Calculated properties

Ga2Fe3 in #166, (11-20) slab, 6.1 Å thick film / HSE12 / calculated band gap: 0.00 eV
Ni5GeS2 in #139 / HISS / calculated band gap: 0.00 eV
PbZnCdGeAs4 in #82 / HSE06 / calculated band gap: 0.00 eV
Sn2Al3RhSc3, (10-10) film, ≈12-Å-thick layer with the outermost Sc substituted by Er, indices in the ordered crystal's lattice basis / PBEsol / calculated band gap: 0.00 eV
Bi2SnHg in #225, (110) slab, 13.5 Å thick film / WC / calculated band gap: 0.00 eV
GaTi4GeN2 in #187, (11-20) slab, 6.0 Å thick film / LDA / calculated band gap: 0.00 eV
MgIn3Sn2 in Cmmm, (010) surface, 14.3 Å film / optB88-vdW / calculated band gap: 0.00 eV
IrZrSi in #62, (100) slab, 6.5 Å thick film / HISS+SOC / calculated band gap: 0.00 eV; vs experiment: bulk IrZrSi (Pnma): band gap = 0 eV (a metal, no gap)
Sn2Au2Sb in #36, (010) slab, 6.3 Å thick film / r²SCAN / calculated band gap: 0.00 eV
CoFe2 in #139, (110) slab, 4.0 Å thick film / PBEsol+DMFT / calculated band gap: 0.00 eV
ZnLiKTe2 in #119, (100) slab, 4.3 Å thick film / HSEsol / calculated band gap: 2.72 eV
Ag2SiS3 in #36, (100) slab, 17.1 Å thick film / LAK / calculated band gap: 2.34 eV
TiZrHf4N4O6 in #8 / HSE06 / calculated band gap: 3.42 eV
Co2Nb2SiGe in #115 / LDA / calculated band gap: 0.91 eV
Si2GeSn in #42, (110) slab, 13.0 Å layer with hydrogen surface passivation / HSE06 / calculated band gap: 1.06 eV
Ac4O4Br3Cl in I4mm / RS-DDH / calculated band gap: 6.30 eV
NbTiSi4 in #22, (110) slab, 8.3 Å thick film / PBEsol / calculated band gap: 0.00 eV
RuCo5Ge2Si in #38 / HISS / calculated band gap: 0.00 eV
Ir2NiV3 in #12 / SG4 / calculated band gap: 0.00 eV
MnFe3Co2 in Cmmm / HSEsol / calculated band gap: 0.00 eV
Pt3Cr in #194 / TM / calculated band gap: 0.00 eV
anatase titania, (101) slab, 10.5 Å thick film / HSE06 / calculated band gap: 4.16 eV; vs experiment: bulk TiO2 (anatase, I41/amd): band gap = 3.2 eV (bulk value)
Al5P4Sb in I-4, (100) surface, 4.4 Å film / HISS+SOC / calculated band gap: 0.73 eV
silver aluminum disulfide (AgAlS2) in #33, (010) slab, 3.9 Å thick film / HSE06 / calculated band gap: 3.87 eV; vs experiment: bulk AgAlS2 (chalcopyrite, I-42d): band gap = 3.13 eV